{"formula": "ZnSnAsSb", "sg": "Cc", "case": "Pb substituting for Sn, 1 in 8", "xc": "SCAN+rVV10", "remark": "doubtful: it includes the strain energy of another functional's geometry", "ΔE_sub [eV]": 0.4}
{"formula": "MgZrAg", "sg": "P4/nmm", "case": "(101) surface, 12.6 Å film", "xc": "optB88-vdW", "N(E) within ~0.2 eV of EF [states/eV per atom]": 0.640}
{"formula": "SnGe2SiSe8", "sg": "P2, No. 3", "case": "Cl dopant on a Se site (next to 1 Si and 1 Sn), 1 in every 16 substituted", "xc": "evGW@r²SCAN", "computed largest gap near EF [eV]": 1.359, "computed electronic gap between occupied and empty levels [eV]": 1.359}
{"formula": "EuCd2Sb2(0001)", "sg": "P-3m1, No. 164", "case": "d_slab = 14.9 Å", "xc": "PBEsol+SOC", "E_vac − EF [eV]": 3.8}
{"formula": "GeO2", "sg": "C2/m, No. 12", "xc": "r2SCAN meta-GGA", "computed bandgap energy [eV]": 3.1, "expt.": "GeO2 (rutile, P42/mnm): band gap 4.68 eV (10 K, optical absorption)"}
{"formula": "CaRhGa3", "sg": "I4mm, No. 107", "case": "Al dopant on a Ga site (8-fold site), 1 in every 15 substituted", "xc": "r²SCAN+SOC", "N(E) within ~0.4 eV of EF [states/eV per atom]": 0.447}
{"formula": "La2ZnCd2Ga2", "sg": "Cm, No. 8", "xc": "SevenNet-0 (machine-learned potential)", "G_VRH [GPa]": 13.37, "Young's modulus (Voigt–Reuss–Hill average) [GPa]": 37.20, "highest Γ-point phonon frequency of the simulation cell [cm-1]": 142.3, "mixing enthalpy with respect to C2/m La2Zn3Ga2 and C2/m La2Cd3Ga2 [meV atom⁻¹]": -1.106, "polycrystalline Poisson's ratio ν (Hill average)": 0.391, "isotropic aggregate VP [km s⁻¹]": 3.263}
{"formula": "K2SBr5Cl", "sg": "I4mm", "xc": "TPSS", "remark": "doubtful", "reciprocal of the direction-averaged inverse hole effective mass [m_e]": 1.099}